First-principles data

KBeN (Cmce)
functional: vdW-DF2
theoretical min. direct gap: 1.734 eV

ZrSi3O8 (P3m1), on the lattice of TiSi3O8
functional: HSE
theoretical min. direct gap: 6.127 eV

Al2GaP2As (P3m1)
functional: GLLB-SC
theoretical min. direct gap: 2.508 eV

PbSb2Te4, isolated sheet
functional: HSE
theoretical min. direct gap: 1.285 eV

SrCaTi2O6 (Cmcm)
functional: GGA-PBEsol
theoretical min. direct gap: 2.049 eV

HfSe2, isolated sheet
functional: GGA-PBEsol
theoretical min. direct gap: 1.420 eV

2H-SnS2, ε_[1-100] = -1%, uniaxial
functional: HSE
theoretical min. direct gap: 2.571 eV
measured: unstrained SnS2 (CdI2 type (C6), P-3m1): smallest direct gap = 2.88 eV (direct transition, optical absorption)

cubic Cs3Sb, (110)-plane biaxial strain: +0.8%
functional: GGA-PBE
theoretical min. direct gap: 0.909 eV
measured: unstrained Cs3Sb (alloy, Fd-3m): band gap = 1.6 eV (300 K)